Simulation summary

Experimentally, unstrained AlCuSe2 (I-42d) has a band gap of 2.67 eV (direct). We ran HSE06 on AlCuSe2 (space group Cm) (cell parameters taken from CuAlS2) and found that its calculated energy band gap is 0.62 eV.
When C6H10N2O4 (space group Ibam) (under 6 GPa pressure) is calculated with HSE06+D3, the calculated energy band gap is 2.24 eV.
When TaBiBa2O6 (R-3) is measured, the band gap is 3.2 eV (film, 40 nm, optical absorption). We ran LDA on rhombohedral TaBiBa2O6 and found that its calculated energy band gap is 2.35 eV.
When Ga2ZnRh2La3 (space group Ima2) is calculated with HSE12s, the calculated energy band gap is 0.00 eV.
We ran optB88-vdW on NiHfGe (space group P4/nmm) and found that its calculated energy band gap is 0.00 eV.
We ran WC on SiSn (space group I-4m2) and found that its calculated energy band gap is 0.00 eV.
We ran r2SCAN+rVV10 on triclinic tetrathiafulvalene (C6H4S4) (under 2 GPa pressure) and found that its calculated energy band gap is 1.62 eV.
When Ni3Fe7 (space group C2/m) ([001] axis strained uniaxially by +2%) is calculated with r2SCAN, the calculated energy band gap is 0.00 eV.
We ran r2SCAN+D3(BJ) on VSeS (space group R-3m) and found that its calculated energy band gap is 0.00 eV.
When Hf2Zr2S5Se3 (space group Pm) (+1.5% shear strain between [100] and [010]) is calculated with LDA, the calculated energy band gap is 0.37 eV.
When Ag2AuTe2 (space group C2/m) (+2.4% (010) biaxial strain) is calculated with WC, the calculated energy band gap is 0.00 eV.
When GeH3BCl5AsSi (space group P21/m) (under 1 GPa pressure) is calculated with r2SCAN-L, the calculated energy band gap is 2.82 eV.
We ran HSE06 on CoLiC4O4 (space group I-4m2) and found that its calculated energy band gap is 4.48 eV.
We ran HSE06 on NiVBaP2 (space group I-4m2) (+2% (001) biaxial strain) and found that its calculated energy band gap is 0.00 eV.
When ZnNi3O7 (space group R-3) (+1% (0001) biaxial strain) is calculated with HSE06, the calculated energy band gap is 2.58 eV.
We ran vdW-DF3-opt2 on Al2Si4Se11 (space group P-1) and found that its calculated energy band gap is 1.59 eV.
We ran HSE06 on Cd5Mg2STe6 (space group Cm) and found that its calculated energy band gap is 1.83 eV.
When FeAlSn (space group I4mm) (on the lattice of FeAlGe) is calculated with MS1, the calculated energy band gap is 0.00 eV.
When B2 RuGa (space group Pm-3m) (+1.5% biaxial strain in the (001) plane, other dimensions held) is calculated with HSEsol, the calculated energy band gap is 0.00 eV.
We ran HSE06 on Mg2HgZnTe4 (space group P3m1) and found that its calculated energy band gap is 1.38 eV.
We ran r2SCAN on MgBeZn4S6 (space group Cm) and found that its calculated energy band gap is 3.31 eV.
When InCoPd2 (space group P4/mmm) is calculated with HSE06, the calculated energy band gap is 0.00 eV.
When BePbSTe (space group R3m) (under 0.5 GPa pressure) is calculated with HSE06, the calculated energy band gap is 0.00 eV.
When benitoite-type BaSi4O9 is calculated with evGW@r2SCAN, the calculated energy band gap is 7.58 eV.